First-principles data

At the PET-MAD-S 1.6 (machine-learned potential) level, Be3ZnSe4 (P-43m) (under biaxial strain of +0.5% in the (110) plane) shows an average volume per atom of 18.6 A^3/atom.
According to LDA, NbAuAl (Cmcm) has a density of states within about 0.4 eV of the Fermi energy of 0.739 states/eV per atom.
At the SevenNet-0 (machine-learned potential) level, ordered CaTe0.6S0.2Se0.2 (Cm) (same cell size and shape as Sr5Te3SSe) (remark: without LO-TO splitting) shows a top zone-centre optical mode of 204 cm-1.
At the HISS level, ordered YAl0.25Ga0.75O3 (P-1) shows an average electron effective mass of 0.50 m0.
According to r2SCAN, TaHf3C4 (Pm-3m) has a density of states within about 0.2 eV of the Fermi energy of 0.176 states/eV per atom.
At the SevenNet-0 (machine-learned potential) level, CaGaInS4 (P4/nbm) (remark: without LO-TO splitting) shows a top zone-centre optical mode of 356 cm-1.
At the PBEsol level, ordered MgGeAs0.5P1.5 (C2) (remark: doubtful) shows a ⟨ε_∞⟩ of 10.24 and an orientationally averaged refractive index in the long-wavelength limit of 3.201.
According to PBE0, BaCa2SeO6 (R-3) has a frequency of the lowest Γ-point optical mode (negative values denote imaginary frequencies) of 93.07 cm-1.
At the rev-vdW-DF2 level, Fe9ZnCd2 (Cmmm) (remark: doubtful: it includes the strain energy of another functional's geometry) shows a ΔE_mix vs. P4/mmm Fe3Zn and P4/mmm Fe3Cd of 67.47 meV atom⁻¹.
At the PBEsol level, Cd2Hg3STe4 (Cm) (-2.4% uniaxial strain along [010], other dimensions held) shows a frequency of the lowest Γ-point optical mode (negative values denote imaginary frequencies) of 16.98 cm-1.
At the HSE06+BSE level, LiLa2NbO6 (P21/c) (+1% biaxial strain in the (001) plane) (remark: doubtful) shows an E_B of the lowest-lying direct exciton of 0.896 eV, a lowest bright exciton energy of 4.356 eV and a real part of the complex refractive index at 589 nm with excitonic effects of 2.240.
According to PBEsol, ordered Cd0.5Zn0.5Se (Cm) has a ΔE_f of -0.61 eV atom⁻¹.
At the HSE06 level, ordered Pt3Si0.5Ge1.5 (C2/m) (+1.6% axial strain along [100] at fixed cross-section) shows a density of states within about 0.2 eV of the Fermi energy of 0.301 states/eV per atom, a strain energy E_s of 3.308 meV atom⁻¹ and a uniaxial stress (tension positive) of 4.188 GPa.
According to PBEsol, Fe2GaGe (Fm-3m) has a ΔE_f of -0.14 eV atom⁻¹.
At the r²SCAN+D4 level, CsGaH4 (F-43m) shows an average volume per atom of 20.0 A^3/atom.
According to SCAN+rVV10, Pt3STe5 (R3) has an average volume per atom of 23.3 A^3/atom.
According to PBEsol, PdAu7 (Fm-3m) has a frequency of the lowest Γ-point optical mode (negative values denote imaginary frequencies) of 61.52 cm-1.
At the BEEF-vdW level, In (R-3m) shows a density of states within about 0.4 eV of the Fermi energy of 0.570 states/eV per atom.
At the PBEsol level, Y2GaSi (Pm) (remark: doubtful: it relaxed to a cell whose proportions differ from the given one's by over 8%) shows a density of states within about 0.4 eV of the Fermi energy of 0.645 states/eV per atom, a maximum zone-centre phonon frequency ω_max of the modelled cell of 305.6 cm-1 and a ΔE_mix vs. Cmcm YGa and Cmcm YSi of -19.59 meV atom⁻¹.
According to HSE06, MgZn5CdO7 (Cm) has a lattice parameter a of 23.52 Å, a b of 3.272 Å, a unit-cell parameter c of 4.619 Å, a D_calc of 5.486 g cm⁻³, a mean nearest-neighbor separation of 1.989 Å and a β angle of the conventional unit cell of 101.3 °.
According to PET-OMat-S+D3(BJ) (machine-learned potential), CdPbSeTe (P3m1) (at 4.5 GPa) (remark: without LO-TO splitting) has a top zone-centre optical mode of 187 cm-1.
At the r2SCAN level, ordered Ca3Si0.5Ge0.5O (Imm2) shows an average volume per atom of 20.8 A^3/atom.
At the rVV10 level, GeSb2Se4 (R-3m) shows a ΔE_f of -0.26 eV atom⁻¹.
Measurements on unstrained CuAlSe2 (I-42d) find a band gap of 2.67 eV (295 K). According to HSE06, chalcopyrite CuAlSe2 (uniaxial strain ε = +1.5% along [110]) has a theoretical VBM–CBM gap of 2.24 eV.
According to PET-OMat-S (machine-learned potential), FeHfF6 (R-3m) has a frequency of the lowest Γ-point optical mode (negative values denote imaginary frequencies) of 23.89 cm-1.
According to PBEsol, RbIBr (C2/m) has a Debye temperature derived from elastic moduli of 98.15 K.
Measurements on Mg0.5Zn0.5O (alloy, P63mc) find a band gap of 4.5 eV (film). At the DD-RSH-CAM level, ordered Mg0.5Zn0.5O (P4/nmm) (under biaxial strain of -2% in the (001) plane) shows a theoretical min. direct gap of 6.161 eV.
At the r2SCAN level, InGaV2O8 (C2/m) (remark: without LO-TO splitting) shows a top zone-centre optical mode of 954 cm-1.
At the r2SCAN level, Sr2BiO2 (I4/mmm) (remark: without LO-TO splitting) shows a top zone-centre optical mode of 393 cm-1.
At the rVV10 level, Nb3VS10 (Pm) shows a frequency of the lowest Γ-point optical mode (negative values denote imaginary frequencies) of -34.25 cm-1.
As measured, YAgSe2 (orthorhombic, AgErSe2 type, P212121) has a density of 5.79 g/cm³ (X-ray density). According to r2SCAN, YAgSe2 (P2/m) has a lattice parameter a of 6.954 Å, a b of 4.190 Å, a unit-cell parameter c of 7.232 Å, a D_calc of 5.591 g cm⁻³, a mean nearest-neighbor separation of 2.697 Å and a β angle of the conventional unit cell of 90.71 °.
At the rMS-RPBEl level, TiNbAl (Imm2) shows a theoretical VBM–CBM gap of 0.00 eV.